First-principles data

r²SCAN run on Co-Ni compound Co7Ni2 [P-31m] finished: cell volume per atom = 10.7 A^3/atom
PET-OMAD, anharmonic (SCPH), on a structure that the potential relaxed and DFT didn't run on dicalcium germanide [Pnma], temperature: 300 finished: static frequency of the softest supercell mode at 300 K from SCPH with an MLIP = 38 cm⁻¹, static frequency of the softest cell-doubling mode at 300 K (SCPH, machine-learned potential) = 45 cm⁻¹, anharmonicity score σ^A with quantum zero-point fluctuations at 300 K from SCPH using an MLIP = 0.23, F_vib(300 K, SCPH, MLIP) = -33.0 meV atom⁻¹, dynamical stabilization temperature (SCPH, machine-learned potential) = 0.0 K, lattice anharmonicity σ at 300 K (SCPH with a machine-learned force field, zero-point effects omitted) = 0.22
r²SCAN run on Fe-Co compound Fe2Co13 [C2/m], (3 1 0) slab finished: E_vac − EF = 4.63 eV
r²SCAN run on platinum sulfide (Pt5S4) [P21/c] finished: G-modulus = 67 GPa, Young's modulus = 177 GPa
r²SCAN run on Co9Si4B2 [I-42m], point defect Cl_i (remark: with the framework broken) finished: Cl binding energy (one added atom) = -3.86 eV
HSE06 run on Cu2BeGeS4 [I-4] finished: theoretical minimum direct band gap = 2.45 eV, theoretical fundamental gap including spin–orbit effects = 2.35 eV, calculated density = 4.03 g/cm^3, decomposition energy ΔEd (compound minus competing phases) = -13 meV atom⁻¹
r²SCAN run on Pr-Pt compound Pr7Pt3 [P63mc] finished: E_form = -0.80 eV/atom
HSE06+D3 run on PdPS [P1], no spin finished: theoretical minimum direct band gap = 0.60 eV, calculated density = 5.48 g/cm^3; vs experiment: PdPS (Pbcn): band gap = 1.4 eV (single crystal, 300 to 450 K, thermal gap, twice the activation energy, resistivity vs temperature); PdPS (PdPS type, Pbcn): density = 5.23 g/cm³ (298 K, X-ray density)
r²SCANh run on lutetium bismuth tantalum oxide (Lu8Bi7TaO32) [C2] finished: calculated density = 9.94 g/cm^3, decomposition energy ΔEd (compound minus competing phases) = 0 meV atom⁻¹
r²SCAN+rVV10 run on tungsten silicide (W3Si4) [I4/mmm] finished: compression modulus = 252 GPa
r²SCAN run on magnesium platinum silicide (Mg2PtSi) [P63/mmc] finished: cell volume per atom = 16.9 A^3/atom; vs experiment: volume = 16.73 Å³/atom (diffraction)
r²SCAN run on AgCuCdSnSe4 [I-4] finished: Young's modulus = 45 GPa